* rhombohedral ScGeTe3 in R-3, No. 148: r2SCAN average volume per atom 32.6 Å³/atom
* spinel CuHf2S4: r2SCAN average volume per atom 19.6 Å³/atom
* monoclinic BN in Pm, No. 6: r2SCAN average volume per atom 9.5 Å³/atom; vs experiment: BN (F-43m): volume 5.91 Å³/atom (diffraction)
* HfTiN2 in Fd-3m: r2SCAN average volume per atom 10.6 Å³/atom
* monoclinic ZnAl3ZrN5 in P2_1, No. 4: r2SCAN average volume per atom 11.6 Å³/atom
* tetragonal CaHfNi2BiSb in P-4m2, No. 115: r2SCAN average volume per atom 20.5 Å³/atom
* Dy2CdGe2 in P4/mbm: PBEsol average volume per atom 21.4 Å³/atom
* chalcopyrite LiInS2: r2SCAN average volume per atom 22.8 Å³/atom; vs experiment: LiInS2 (Pna21): volume 22.43 Å³/atom (diffraction)